DFT results

When tetragonal BaCaTi₂O₆ (P4/mmm, #123) is calculated with GGA-PBE, the theoretical band gap is 1.83 eV. When AgSn2 (Fm-3m) is calculated with r2SCAN+D3(BJ)+SOC, the density of states within about 0.4 eV of the Fermi level is 0.470 states/eV per atom. When orthorhombic Ta₃Mn₃Sb₂ (Pmm2, #25) is calculated with GGA-PBE, the density of states within about 0.4 eV of the Fermi level is 0.760 states/eV per atom, the spin polarisation near the Fermi level is 16.12 % and the largest spin moment on one atom is 2.375 μB. We ran GGA-PBEsol on a (001) surface slab of niobium carbide (NbC) (around 11 angstroms thick, outermost niobium swapped out for titanium) and found that its density of states within about 0.2 eV of the Fermi level is 0.419 states/eV per atom. When a 2D form of trigonal Hf₂ZrSe₆ (P-31m, #162) (4-layer slab) is calculated with PBE+D3(BJ), the ionization potential is 5.44 eV. We ran PBE+D3(BJ) on trigonal Sn₃PbI₈ (P-3m1, #164) and found that its formation energy is -0.85 eV/atom. When a Sc-for-Hf substitution in tetragonal hafnium oxide (25% Sc substitution) is calculated with GGA-PBEsol, the lattice constant a is 3.550 Å, the lattice constant c is 5.037 Å, the mean distance from the doped site to its 4 nearest neighbours is 2.195 Å and the change in volume per atom is -1.964 %. We ran GGA-PBEsol on the (001) face of monoclinic yttrium niobate (YNbO₄) (P2/c, #13) (film 7.9 angstroms in thickness) and found that its ionization potential is 7.21 eV. We ran PET-OMAD-S (machine-learned potential) on orthorhombic HfPtGe₂ (Pmn2₁, #31) and found that its formation energy is -0.54 eV/atom. We ran vdW-DF-cx on the (11-20) surface of NiPt (P-6m2) (9.5 Å film) and found that its work function is 4.94 eV. Measurements on bulk InS (β, orthorhombic) find a smallest direct gap of 2.58 eV. When a 2D form of monoclinic indium monosulfide (InS) (C2/m, #12) (1-layer) is calculated with HSE06@PBE, the theoretical smallest direct gap is 3.002 eV. We ran RPBE+D3 on a 2D form of orthorhombic Al₂PCl (Pmn2₁, #31) (2-layer slab) and found that its ionization potential is 6.02 eV. Measurements on undoped ZrSSe (alloy, P-3m1) find a band gap of 1.32 eV (optical absorption). When a neutral vacant S site in trigonal ZrSSe (P3m1, #156) (periodic cell with 27 atoms) is calculated with r2SCAN+D3(BJ), the theoretical widest gap near the Fermi level is 1.166 eV and the theoretical gap between filled and empty levels is 0.000 eV. When the (001) surface of FeSiO3 (C2/c) (9.9 Å film) is calculated with GGA-PBE, the magnetic moment is 0.80 μB/atom. In the lab, Pt3Fe (Pm-3m) shows a volume of 14.42 Å³/atom (diffraction). When L12 Pt3Fe (Pm-3m) is calculated with MEAM (force field) (remark: not the ground state), the volume is 14.2 Å³/atom. When the (11-20) trigonal Si₃C surface (P3m1, #156) (film 5.1 angstroms in thickness) is calculated with PBE+D3(BJ), the density of states within about 0.2 eV of the Fermi level is 0.500 states/eV per atom.